{"formula": "MgAgHf2Zr2Pd2", "sg": "P4mm, No. 99", "case": "m/n superlattice, m = 3, n = 3", "xc": "MS-PBEl", "N(E) within ~0.4 eV of EF [states/eV per atom]": 0.540}
{"formula": "SrGa3Al", "sg": "I4mm, No. 107", "xc": "r2SCAN meta-GGA", "calculated band gap [eV]": 0.00}
{"formula": "Zr8FeNiCo2", "sg": "P422", "case": "1 + 1 superlattice", "xc": "EAM (force field)", "remark": "doubtful: it relaxed to a cell whose proportions differ from the given one's by over 8%", "cell volume per atom [Å^3/atom]": 18.0}
{"formula": "AlB2-type MgB2", "sg": "P6/mmm", "xc": "WC", "N(E) within ~0.4 eV of EF [states/eV per atom]": 0.228}
{"formula": "HoTiGe", "sg": "P4/nmm, No. 129", "xc": "DFT (PBEsol)", "magnetization M [μ_B/atom]": 1.20}
{"formula": "wurtzite GaP", "sg": "P63mc", "xc": "r2SCAN meta-GGA", "remark": "doubtful", "electron effective mass m* [m₀]": 0.19, "measured": "GaP (F-43m): electron mass 0.334 m_e (n-type, cyclotron mass, B along [110], pulsed-field cyclotron resonance)"}
{"formula": "Fe2Co4AlGa", "sg": "P4/mmm", "case": "1 + 1 superlattice", "xc": "MACE-MPA-0 (machine-learned potential)", "bulk modulus B [GPa]": 214}
{"formula": "GaBiSe", "sg": "C2/m, No. 12", "xc": "HSEsol", "calculated band gap [eV]": 0.78}
{"formula": "Pd4Ag2AlGa", "sg": "Pmmm, No. 47", "case": "m/n superlattice, m = 1, n = 1", "xc": "DFT (PBEsol)", "E_form [eV atom⁻¹]": -0.54}
{"formula": "Nb6TeS", "sg": "P-3, No. 147", "case": "m/n superlattice, m = 3, n = 3", "xc": "PET-OMAD-S (machine-learned potential)", "bulk modulus B [GPa]": 167}
{"formula": "HfSSe", "case": "nanosheet, 2L, θ = 180°, Se atop Hf", "xc": "PBE0@PBE", "conduction band minimum below the vacuum level [eV]": 4.32}
{"formula": "MoCr5AlGa", "sg": "Pmm2, No. 25", "case": "m/n superlattice, m = 1, n = 1", "xc": "TM", "remark": "doubtful: the cell isn't fully relaxed", "calculated band gap [eV]": 0.00}
{"formula": "LaFI2", "case": "nanosheet, parallel bilayer, I-on-La stacking", "xc": "HSE12", "calculated minimum vertical band gap [eV]": 4.116}
{"formula": "galena (lead monosulfide)", "xc": "PET-MAD-S 1.6 (machine-learned potential)", "cell volume per atom [Å^3/atom]": 26.8, "measured": "volume 25.98 Å³/atom (200 K, diffraction)"}
{"formula": "wolframite-type magnesium wolframate", "sg": "P2/c, No. 13", "xc": "r2SCAN+rVV10", "electron effective mass m* [m₀]": 2.22}
{"formula": "cadmium(II) telluride", "sg": "P63/mmc, No. 194", "xc": "DFT-LDA", "N(E) within ~0.4 eV of EF [states/eV per atom]": 0.281}